Calculated properties

orthorhombic tantalum pentoxide (Ta2O5) in Pbam, uniaxial [100] strain of +2% / DFT-r2SCAN / volume per atom 17.5 Å³/atom [experiment: unstrained Ta2O5 (Pmmm): volume = 12.73 Å³/atom (diffraction)]
trigonal BiGaWO6 in P312 / DFT-r2SCAN / volume per atom 12.8 Å³/atom
C6H16ClN in P31c, at 0.5 GPa / r²SCAN+D3(BJ) / volume per atom 8.0 Å³/atom [experiment: C6H16ClN (P31c) at ambient pressure: volume = 8.60 Å³/atom (120 K, diffraction)]
D0a TaNi3, under biaxial strain of -1% in the (001) plane / DFT-r2SCAN / volume per atom 11.9 Å³/atom [experiment: unstrained TaNi3 (Pmmn): volume = 12.34 Å³/atom (diffraction)]
hexagonal uranium trioxide (UO3) in P6/mmm / DFT-r2SCAN / volume per atom 13.5 Å³/atom [experiment: UO3 (Pm-3m): volume = 17.82 Å³/atom (diffraction)]
orthorhombic Ca2PtO4 in Cmmm / DFT-HSE06 / volume per atom 14.4 Å³/atom
monoclinic ordered Ta0.5Nb0.5WSi2C4 in Cm / DFT-PBEsol / volume per atom 11.8 Å³/atom
Sn2Pt3S5Se5 in P3m1 / r²SCAN+D3(BJ) / volume per atom 21.6 Å³/atom